DFT results

At the HSE06 hybrid DFT level, B5N2P2Sb (space group R3m, rhombohedral) shows a volume per atom of 10.4 Å3/atom.
According to HSE06 hybrid DFT, Sn2Zn2SrBa (space group P-3m1, trigonal) has a volume per atom of 30.1 Å3/atom.
At the HSE06 hybrid DFT level, wurtzite MgSe (space group P63mc, hexagonal) (biaxial ε_∥ = -4.5%, (10-10) plane) shows a volume per atom of 25.2 Å3/atom.
At the TM level, GaTi2Hf (space group P4/mmm, tetragonal) shows a volume per atom of 17.1 Å3/atom.
At the r2SCAN meta-GGA level, GeSi2 (space group P-3m1, trigonal) (biaxial ε_∥ = +1.5%, (0001) plane) shows a volume per atom of 21.4 Å3/atom.
At the DFT-LDA level, Al3Hf4 (space group P6/mmm, hexagonal) shows a volume per atom of 18.0 Å3/atom.
According to r2SCAN meta-GGA, AlP3 (space group R-3m) has a volume per atom of 17.1 Å3/atom.
At the vdW-DF3-opt1 level, PtZn2Ga (space group P4/mmm) shows a volume per atom of 14.7 Å3/atom.
At the PET-OMAD-S (machine-learned potential) level, Ga2S3 (space group R-3c) shows a volume per atom of 18.0 Å3/atom. In the lab, Ga2S3 (Cc) shows a volume of 21.34 Å³/atom (294 K, diffraction).
According to PET-OMAD-S (machine-learned potential), Al2CuAuO4 (space group P-6m2, hexagonal) (at 4 GPa) has a volume per atom of 10.3 Å3/atom.
According to r2SCAN+SOC, Au3AgY2Mg2 (space group I4mm, tetragonal) has a volume per atom of 20.4 Å3/atom.
According to PET-OMAD-S (machine-learned potential), VTiC2 (space group P-6m2, hexagonal) has a volume per atom of 11.1 Å3/atom.